DFT results

vdW-DF2 gives N₄TaTiZr₂ [Pmm2] a theoretical band gap of 0.0 eV. vdW-DF2 gives C₆SiSn₃ [R3m] a theoretical band gap of 0.0 eV. HSEsol gives Ga₇PSb₆ [I-4m2] (using the Al₇PSb₆ cell parameters) a theoretical band gap of 0.6 eV. rSCAN gives BaLaO₆RuSr [R3] (remark: not the ground state) a theoretical band gap of 1.0 eV. evGW0@r²SCAN predicts that AlHfIrMg [F-43m] has a theoretical band gap of 1.5 eV. HSE06 predicts that AlN₃Sc₂ [C2/m] has a theoretical band gap of 1.4 eV. HISS predicts that LaLuPt₂ [Amm2] has a theoretical band gap of 0.0 eV. GFN1-xTB (tight binding) predicts that B₅N₄Sb [Imm2] has a theoretical band gap of 0.0 eV. HISS predicts that chlorogermane (GeH₃Cl) [Cmc2₁] (at 1.5 gigapascals) has a theoretical band gap of 6.6 eV. rVV10 predicts that BiBrCaMg [R-3m] (using the CaMgBiI cell parameters) has a theoretical band gap of 1.0 eV. optB88-vdW gives Al₂INaS₃ [Cm] (using the AgAl₂S₃I cell parameters) a theoretical band gap of 2.3 eV. PBEsol+DMFT predicts that Hf2NiAl3 [R-3m] has a theoretical band gap of 0.0 eV. HSE06 predicts that Bi₂O₇Te₂ [C2/m] (+2% strain along the [100] axis, no transverse cell relaxation) has a theoretical band gap of 3.7 eV. LDA (VWN) predicts that CuGeTi₂ [P4/mmm] has a theoretical band gap of 0.0 eV. LDA predicts that AuGaO2 [P63/mmc] has a theoretical band gap of 0.0 eV. MS-PBEl predicts that zirconium titanate (ZrTiO₄) [C2] (biaxially strained by +3% in the (001) plane) has a theoretical band gap of 2.9 eV. When unstrained ZrTiO4 (alloy, Pbcn) is measured, the band gap is 3.65 eV (diffuse reflectance at room temperature).